Computed values

Q: What does HSE give for BaLaPd2Sb2 (P-3m1) (remark: without LO-TO splitting)?
A: The top zone-centre optical mode is 185 cm⁻¹.

Q: What does revTPSS give for Zr2PtS2Se4 (P3m1) (remark: doubtful: it includes the strain energy of another functional's geometry)?
A: The formation energy is -1.06 eV per atom.

Q: What does GGA-PBEsol give for orthorhombic Ge2MgSe2Te (Immm)?
A: The lowest zone-center optical phonon frequency (negative if imaginary) is -79.55 cm⁻¹.

Task: estimate the r²SCAN result for Ca4TeSF4 (C2/m).
Answer: static k value 9.3

Q: What does HISS give for monoclinic V4Se3S5 (Cm)?
A: The calculated VBM–CBM gap is 0.00 eV.

Task: estimate the HSE result for orthorhombic Cd4STe3 (Amm2).
Answer: formation energy -0.61 eV per atom

Task: estimate the GGA-PBEsol result for tetragonal Mn2FeAl (P4/mmm).
Answer: DOS spin polarization near EF 9.42 %, highest Gamma-point phonon wavenumber of the calculated cell 434.3 cm⁻¹ and maximum local spin moment 1.816 μB

Q: What does GGA-PBEsol give for trigonal RuRhPbO6 (P312) (at 8 GPa)?
A: The magnetization M is 0.10 Bohr magnetons per atom.

Task: estimate the LDA result for CaYAgSSe2 (Cmcm) (remark: doubtful: it includes the strain energy of another functional's geometry).
Answer: formation energy -1.56 eV per atom

Q: What does GGA-PBEsol give for tetragonal Ir2MnGa (P4/mmm)?
A: The volume per atom is 13.6 Å^3/atom.

Task: estimate the r²SCAN result for hexagonal lithium iodate (P63).
Answer: lowest zone-center optical phonon frequency (negative if imaginary) 95.94 cm⁻¹, average κL at 300 K 2.239 W/(m·K), lattice thermal conductivity perpendicular to the c axis at 300 K 2.181 W/(m·K), lattice contribution to the c-axis thermal conductivity at 300 K 2.354 W/(m·K) and κl,avg (300 K, no isotope scattering) 2.244 W/(m·K)
Experiment gives it a thermal conductivity of 1.27 W/(m K) (in the basal plane, 298 K), a thermal conductivity of 1.27 W/(m K) (in the basal plane, 300 K) and a thermal conductivity of 0.65 W/(m K) (along c, 298 K).

Task: estimate the PET-MAD-S 1.6 (machine-learned potential) result for hexagonal MoVB4 (P6/mmm).
Answer: formation energy -0.54 eV per atom